DFT results

The (0001) surface of InSb2Se4 (R-3m) was studied in r²SCAN+rVV10, where its surface formation energy equals 0.17 J/m².

Within DFT-r2SCAN, the neutral calcium vacancy in CaPtSi (P21/c) is found to have a total magnetic moment change ΔM upon vacancy formation of 0.00 Bohr magnetons.

Within r²SCAN+rVV10, La4SnTe3 (Pm-3m) is found to have a net magnetic moment μ of 0.00 Bohr magnetons per atom.

The (001) surface of RhCu3 (I4/mmm) was studied in DFT-r2SCAN, where its surface formation energy equals 1.99 J/m².

Within DFT-r2SCAN, Y3MgAl2 (P-3m1) is found to have a net magnetic moment μ of 0.00 Bohr magnetons per atom.

The (1 0 1) surface plane of Sr2Zn5Si3 (P4mm) was studied in DFT-r2SCAN, where its adsorption energy of the undissociated NH3 molecule with the r²SCAN meta-GGA equals -0.81 eV.

Within BEEF-vdW, on RPBE's structures, the (0 0 1) surface plane of Ti5VC3 (C2/m) (slab: large) is found to have a BEEF-vdW hydrogen adsorption energy E_ads of -1.25 eV.

The (01-12) surface plane of Sc5Zr3N8 (R-3m) was studied in RPBE, where its ΔE_N (RPBE) equals 0.93 eV.

The (01-18) surface plane of Zr3NbC4 (R-3m) was studied in DFT-r2SCAN (remark: on (01−18), O next to Zr, H to C), where its adsorption energy ΔE_ads of H2O dissociated into neighboring fragments, calculated with r2SCAN equals -1.17 eV.

Ag8InGa7Se8S8 (P1) was studied in r²SCANh, where its volume per atom equals 23.4 Å³ per atom.

Within r²SCAN+rVV10, AgCuCdSnSe4 (I-4) is found to have a density ρ of 5.78 g cm⁻³, a formation energy with respect to competing phases of 24 meV per atom and an energy of cohesion of 3.26 eV/atom.

K4MgBr6 (R-3c) was studied in r²SCAN+rVV10, where its net magnetic moment μ equals 0.00 Bohr magnetons per atom.

trirutile NiSb2O6 was studied in DFT-r2SCAN, where its maximum magnetic moment on an individual atom equals 1.66 Bohr magnetons, its saturation magnetization equals 0.00 T and its magnetic energy difference ΔE = E_other − EFM (lowest-energy other order) equals -9 meV per magnetic atom. When it is measured, the ordered moment is 1.6 μB (for Ni, 1.5 K, neutron powder diffraction).

Within DFT-r2SCAN, Mg16Zr32CN16 (R3m) (ISPIN = 1) is found to have a density ρ of 5.10 g cm⁻³, an energy of cohesion of 5.49 eV/atom and an electronic density of states at the Fermi level N(EF) of 0.662 per eV per atom.

Within DFT-r2SCAN, Ti6PtBi (Pm-3) is found to have a bulk modulus K of 136 GPa.

Within DFT-r2SCAN, the neutral nitrogen vacancy in antiperovskite Fe3PtN (μ_N at the N-rich limit) is found to have a formation energy of 0.70 eV.

Ca4ZnO5 (I4) was studied in DFT-r2SCAN, where its density ρ equals 3.90 g cm⁻³, its formation energy with respect to competing phases equals 61 meV per atom and its energy of cohesion equals 5.24 eV/atom.

Y5Co2Te2 (Cmcm) was studied in DFT-r2SCAN, where its energy cost of the most favourable interchange of two atoms of different species equals 2.37 eV.

Within DFT-HSE06, BaAs3 (C2/m) is found to have a net magnetic moment μ of 0.00 Bohr magnetons per atom.

TlBi16Sc15O48 (R3) was studied in DFT-r2SCAN, where its G equals 40 GPa and its Young modulus equals 104 GPa.

Within DFT-r2SCAN, Ni6O7 (P-1) is found to have an equilibrium crystal shape (ECS) flatness of 1.11, a surface area fraction of the dominant form on the equilibrium crystal shape of 36 % and a Wadell sphericity of the Wulff polyhedron of 0.82.

Within r²SCAN+rVV10, Sc2TcAg (P4/mmm) is found to have a net magnetic moment μ of 0.00 Bohr magnetons per atom.

Within DFT-r2SCAN, the (0001) surface of La3Pt2 (R-3) is found to have a workfunction of 2.91 eV.

Within DFT-r2SCAN, SrCaMnO4 (I4mm) is found to have a calculated bandgap of 1.29 eV.

BaMnF5 (P212121) was studied in r²SCAN+rVV10, where its density ρ equals 4.93 g cm⁻³, its formation energy with respect to competing phases equals -36 meV per atom and its energy of cohesion equals 4.97 eV/atom.

Ag8GaAl2 (P21/m) was studied in DFT-r2SCAN, where its volume per atom equals 16.7 Å³ per atom.

Within DFT-r2SCAN, V6PdGa (Pm-3) is found to have a ΔHf of -0.20 eV/atom.

Within DFT-r2SCAN, the (010) surface of La2Ir3Al5 (Ibam) is found to have an adsorption energy of the undissociated H2O molecule with the r²SCAN meta-GGA of -0.74 eV.

Zr2BS (R-3m) was studied in r²SCAN+rVV10, where its G equals 104 GPa and its Young modulus equals 254 GPa.

Within DFT-r2SCAN, Zr30Nb6C35Br (Cm) (no spin) is found to have a ΔHf of -0.93 eV/atom.

A hydrogen interstitial defect in CuHg2BSe4 (I-4) was studied in the study of a defect (r²SCAN, against HSE06's band edges), where its mid-gap defect formation energy in the most favourable chemical-potential limit equals 1.21 eV.

MgZrBi (P4/nmm) was studied in DFT-PBEsol, where its average formation energy E_f for a vacancy set equals 1.99 eV.